Simulation summary

crystal & symmetry & system & observed & functional & remark & volume per atom [Å^3/atom] \\
\hline
Ag6Cu6Sn3Sb & Pmm2 & biaxially strained by -4.5% in the (001) plane & - & PBEsol & - & 16.0 \\
lithium metaniobate & C2/m & - & LiNbO3 (R3c): volume = 10.61 Å³/atom (293 K, diffraction) & LDA & - & 11.4 \\
simple cubic elemental silicon & - & biaxially strained by -2% in the (111) plane & unstrained Si (Fd-3m): volume = 20.02 Å³/atom (298 K, diffraction) & r2SCAN+D3(BJ) & - & 15.6 \\
PbSrTa2O6 & P4/mmm & +0.75% biaxial strain in the (110) plane & - & r2SCAN & - & 13.3 \\
Hf2ZrTiO8 & Cm & - & - & LDA & - & 10.1 \\
Sr3FeV2O9 & P-3m1 & - & - & PBE+U & - & 12.0 \\
Pd8Ge3Si & Pmm2 & pressurized to 8 GPa & - & LDA & - & 13.6 \\
iron platinum & Pm-3m & - & FePt (P4/mmm): volume = 13.70 Å³/atom (diffraction) & SevenNet-l3i5 (machine-learned potential) & not the ground state & 14.4 \\
indium trifluoride & R-3c & - & volume = 15.19 Å³/atom (diffraction) & PBE & - & 16.2 \\
Cr3BC2 & P63mc & - & - & PBE & - & 9.5 \\
Cd3Pr & R-3m & biaxially strained by +2% in the (0001) plane & - & PET-OMat-S (machine-learned potential) & - & 25.5 \\
H4CoO2BrCl & Cm & - & - & PBE & - & 14.3 \\
InAlN2 & Cm & biaxially strained by -0.8% in the (001) plane & - & PBEsol & - & 12.7 \\
WO3 & Pm-3m & +1.6% biaxial strain in the (111) plane & unstrained WO3 (P21/c): volume = 13.24 Å³/atom (diffraction) & PBEsol & - & 14.0 \\
Co2ZnSn & P4/mmm & ferromagnetically ordered & - & PBEsol & - & 13.0 \\
dicobalt silicide & P6_3/mmc & - & Co2Si (Pnma): volume = 10.89 Å³/atom (diffraction) & MACE-MPA-0 (machine-learned potential) & - & 10.8 \\